First-principles data

With PBEsol, we obtain for Ca2Rh (I4/mcm) a bulk modulus of 48 GPa.
Calculations on Co4Si5 (I4/mmm) with SevenNet-0 (machine-learned potential) yield a shear modulus (Hill average) of 39.24 GPa, a Young's modulus (Hill average) of 111.3 GPa, an elastic constant C11 of 375.0 GPa, an elastic constant C12 of 122.1 GPa, an elastic constant C13 of 206.8 GPa and an elastic constant C33 of 243.2 GPa.
Calculations on SnGe3S4 (Pmmm) with HSE06 yield a calculated band gap of 0.0 eV. In the lab, Ge0.75Sn0.25S (Pnma) shows a band gap of 1.4 eV (nanostructure, diffuse reflectance).
Calculations on BaCaBiBr (R-3m) (on the lattice of BaCaSbBr) with DD-r²SCANH yield a calculated band gap of 3.0 eV.
Calculations on Na2Li2MoO4 (C2/m) with r2SCAN yield a mean distance from the Mo site to its 6 nearest neighbours of 2.066 Å.
Calculations on kyanite (Al2SiO5) (P-1) (+1% biaxial strain in the (001) plane) with rigid-ion Morse (force field) (remark: doubtful: a label or description may not fit the structure that was computed) yield an energy relative to the unstrained cell of 1.914 meV/atom and a mean in-plane stress, positive in tension of 3.313 GPa.
With PBEsol, we obtain for Ag9Cu (P4/m) (+1.5% biaxial strain in the (100) plane) a volume of 16 Å³/atom.
With r2SCAN, we obtain for AgZn5 (Cmmm) (+2.4% biaxial strain in the (001) plane) a lattice constant a of 3.962 Å, a lattice constant b of 12.11 Å, a lattice constant c of 3.709 Å, a density of 8.110 g/cm³, a mean distance to the nearest neighbour of 2.691 Å and a shortest distance from Zn to its first shell of neighbours of 2.679 Å.
With r²SCAN+D3(BJ), we obtain for C12H16Cl2CuN4O8 (P-1) a formation energy of -0.2 eV/atom.
With Stillinger-Weber (force field), we obtain for CdHg4SeTe4 (Imm2) a lowest optical phonon at the zone centre (negative if imaginary) of 31.14 cm⁻¹.
Calculations on cubic vanadium(III) nitride (at 12 GPa) with LDA yield a density of states within about 0.2 eV of the Fermi level of 0.735 states/eV per atom and a mean Fermi velocity of 4.875 10⁵ m/s.
Calculations on ScFe2Ga4 (I4/mmm) with MACE-MPA-0 (machine-learned potential) yield a formation energy of -0.3 eV/atom.
With vdW-DF, we obtain for Ga6AlP3As4 (Imm2) (remark: doubtful: it includes the strain energy of another functional's geometry) a formation energy of -0.4 eV/atom.
With PET-OMat-S (machine-learned potential), we obtain for Ag2CuIn2 (C2/m) a shear modulus (Hill average) of 19.92 GPa, a Young's modulus (Hill average) of 54.24 GPa, a Poisson's ratio (Hill average) of 0.361, a longitudinal speed of sound in a polycrystal of 3.227 km/s, a transverse speed of sound in a polycrystal of 1.503 km/s and an elastic Debye temperature of 188.3 K.
With TASK, we obtain for strontium monoxide (SrO) (P63/mmc) (-2% biaxial strain in the (11-20) plane) a median energy of the optical transitions of 10.85 eV.
Calculations on Ag2CuAl6 (Immm) with r2SCAN yield a lattice constant a of 4.152 Å, a lattice constant b of 6.042 Å, a lattice constant c of 12.56 Å, a density of 4.648 g/cm³ and a mean distance to the nearest neighbour of 2.515 Å.
With EAM (force field), we obtain for Ag5Cu3 (Amm2) (remark: without LO-TO splitting) a highest zone-center phonon frequency of 206 cm-1.
With r2SCAN, we obtain for KNaSrCaI6 (R3) a volume of 44 Å³/atom.
Calculations on 1T-platinum disulphide with HSE06+D3 yield a lattice constant a of 3.534 Å, a lattice constant c of 5.121 Å, a density of 7.771 g/cm³, a mean distance to the nearest neighbour of 2.371 Å, a shortest distance from S to its first shell of neighbours of 2.371 Å and a longest distance from S to its first shell of neighbours of 2.371 Å. When it is measured, a = 3.543, c = 5.039 Å (Cd(OH)2 type, 293 K, X-ray powder diffraction) and the density is 7.66 g/cm³ (hexagonal, powder).
Calculations on carbon diselenide (CSe2) (P42/mnm) with PBEsol+D3 (remark: doubtful: it relaxed to a cell whose proportions differ from the given one's by over 8%) yield a mean electron effective mass of 0.82 m_e.
With PET-OMAD-S (machine-learned potential), we obtain for CdHg3Te4 (Pmn21) (-1.5% biaxial strain in the (001) plane) a volume of 34 Å³/atom.
Calculations on VPtSe2Te2 (P-3m1) with vdW-DF-cx yield a net magnetic moment of 0.2 μB/atom.
Calculations on FePSe (P21/c) (+1.5% uniaxial strain along [001], other dimensions held) with PBEsol yield an energy relative to the unstrained cell of 3.410 meV/atom and a uniaxial stress, positive in tension of 5.289 GPa.
With PBEsol, we obtain for Mg2CuInSe4 (P1) (Cm order with 46% unlike pairs) a volume of 25 Å³/atom.